{"compound": "Pb₅SSe₂Te₂(112̄0) surface", "space_group": "R3m", "system": "8.8-Å-thick slab", "method": "r²SCAN", "electron affinity χ [eV]": 3.49}
{"compound": "ScAlO3", "space_group": "R3c", "method": "rigid-ion Morse (force field)", "v_t (polycrystal) [km/s]": 5.173, "Debye temperature from elastic constants [K]": 795.9, "experiment": "ScAlO3 (Pnma): transverse speed of sound = 4.86 km/s (polycrystal, bulk density 4.15 g/cm3)"}
{"compound": "hafnium zirconium nitride (HfZr₂N₃)", "space_group": "P3̄m1", "system": "Na substitutional on Hf, x_Na = 25%", "method": "MS2", "DOS within ~0.4 eV of E_F [states/eV per atom]": 0.285}
{"compound": "Au-Cu compound Au₂Cu", "space_group": "P3̄m1", "method": "PBE", "theoretical band gap [eV]": 0.00}
{"compound": "TlGaSeTe", "space_group": "R3m", "system": "sheet, 1 layer", "method": "PBE+D3(BJ)", "remark": "doubtful", "work function [eV]": 4.58}
{"compound": "Zn2STe", "space_group": "R3m", "system": "(11-20) surface, 6.1 Å film", "method": "PET-OMAD-S (machine-learned potential)", "specific surface energy [J/m^2]": 0.31}
{"compound": "MoSSe", "space_group": "P6₃mc", "system": "freestanding sheet, N = 2 layers", "method": "LDA (VWN)", "hole conductivity effective mass (directional harmonic mean) [mₑ]": 1.126}
{"compound": "Li₂PbGeS₄(100) surface", "space_group": "I4̄2m", "system": "16.2-Å-thick slab", "method": "r²SCAN", "electron affinity χ [eV]": 4.22}
{"compound": "Hf₂Zr₂CN₃", "space_group": "R3m", "system": "O substitutional on N (next to 6 Zr), 1 out of 12", "method": "PBEsol", "remark": "doubtful", "energy of substitution [eV]": -1.65}
{"compound": "In₂PAs(112̄0) surface", "space_group": "P3m1", "system": "8.4-Å-thick slab", "method": "PBEsol", "IP [eV]": 5.25}
{"compound": "W2MoS6", "space_group": "Cm", "system": "sheet, 1 layer", "method": "rev-vdW-DF2", "IP [eV]": 5.96}
{"compound": "Ga₂SeS", "space_group": "C2/m", "system": "freestanding sheet, N = 2 layers", "method": "rev-vdW-DF2", "theoretical band gap [eV]": 1.56}
{"compound": "GeS", "system": "freestanding sheet", "method": "LDA", "IP [eV]": 4.64}
{"compound": "Al₂NP(112̄0) surface", "space_group": "R3m", "system": "5.2-Å-thick slab", "method": "PBE", "specific surface energy [J/m^2]": 0.75}
{"compound": "TiNbAl6", "space_group": "C2/m", "system": "(010) surface, 3.8 Å film", "method": "PBE", "work function [eV]": 4.20}
{"compound": "gallium aluminum arsenide (Ga₂Al₃As₅)", "space_group": "Imm2", "system": "(100) surface, 4.1-Å-thick slab", "method": "PBE", "remark": "doubtful: the k-points may have missed a band edge, or a crossing of bands", "electron affinity χ [eV]": 3.64}
{"compound": "gallium sulfide (GaS)", "space_group": "P6̄m2", "system": "freestanding sheet, N = 2 layers", "method": "PBE+D4", "IP [eV]": 5.95, "experiment": "GaS (P63/mmc): ionisation energy = 6.5 eV (ultraviolet photoemission in ultrahigh vacuum)"}
{"compound": "strontium cadmium arsenide (SrCd₂As₂)", "space_group": "P3̄m1", "system": "(0001) surface, 22.0-Å-thick slab", "method": "PBE", "specific surface energy [J/m^2]": 0.39}
{"compound": "Cd₃S₂Se(112̄0) surface", "space_group": "P3m1", "system": "4.3-Å-thick slab", "method": "HSE06@PBE", "theoretical band gap [eV]": 2.87}
{"compound": "Pd₂GeSi", "space_group": "Pmn2₁", "method": "SevenNet-l3i5 (machine-learned potential)", "isotropic shear modulus μ (Hill approximation) [GPa]": 29.83, "E_VRH [GPa]": 83.41}
{"compound": "Ni-Ga compound Ni₂Ga₃", "space_group": "P3̄m1", "method": "PBE", "unit-cell parameter a [angstrom]": 4.076, "unit-cell parameter c [angstrom]": 4.934, "D_calc [g cm⁻³]": 7.641, "average nearest-neighbor distance [angstrom]": 2.457, "separation of the closest pair of atoms [angstrom]": 2.455, "experiment": "a = 4.054, c = 4.882 Å (β', trigonal or hexagonal)"}
{"compound": "magnesium indium aluminum oxide (MgInAlO₄)", "space_group": "Imma", "system": "Zn substitutional on Al, 1 out of 4", "method": "PBEsol", "unit-cell parameter a [angstrom]": 5.966, "unit-cell parameter b [angstrom]": 6.164, "unit-cell parameter c [angstrom]": 8.609, "avg. dopant–NN distance (6 neighbors) [angstrom]": 2.097, "relative change in mean atomic volume [%]": 1.452}
{"compound": "niobium tungsten sulfide (NbW₃S₈)", "space_group": "Cm", "system": "freestanding sheet, N = 2 layers", "method": "r²SCAN+D3(BJ)", "work function [eV]": 5.97}
{"compound": "TaP", "space_group": "I41md", "system": "(110) surface, 7.0 Å film", "method": "WC", "work function [eV]": 4.38}
{"compound": "Hf3Zr3N4O6", "space_group": "Cm", "system": "C substituting for N (site 4 of 4), 1 in 8", "method": "r²SCAN+D3(BJ)-ATM", "total magnetization of the cell [μB]": 1, "maximum atom-resolved spin moment [μB]": 0.436}
{"compound": "Ga₄Te₃S", "space_group": "Cm", "method": "rVV10", "volume [Å³ per atom]": 29.3}
{"compound": "CuAu-ordered InGaSb₂", "method": "PBEsol", "bulk modulus B_0 [GPa]": 47}
{"compound": "L21 MnNi₂Al(110) surface", "system": "4.0-Å-thick slab", "method": "PBEsol", "average nearest-neighbor distance [angstrom]": 2.416, "slab thickness between the outermost nuclei [angstrom]": 2.265, "separation of the closest pair of atoms [angstrom]": 2.406}
{"compound": "indium gallium phosphide (InGa₃P₄)", "space_group": "P3m1", "system": "(112̄0) surface, 7.9-Å-thick slab", "method": "PBE", "IP [eV]": 5.49}
{"compound": "HgZnSSe", "space_group": "P3m1", "system": "neutral S vacancy (site 2 of 4), 48-atom cell, from the pure elements", "method": "PBE", "remark": "doubtful", "defect formation enthalpy ΔH_f [eV]": 1.10}
{"compound": "Au-Ag-In compound Au₃AgIn", "space_group": "P3m1", "system": "neutral vacancy on the Au sublattice (next to 2 Ag, 6 Au and 3 In), 30-atom cell, chemical potentials of the pure elements", "method": "PET-OMAD-S (machine-learned potential)", "defect formation enthalpy ΔH_f [eV]": 0.78}
{"compound": "In4ScAlAs4N2", "space_group": "P3m1", "method": "PBE+rVV10L", "remark": "doubtful: it includes the strain energy of another functional's geometry", "formation energy per atom [eV atom⁻¹]": -0.19}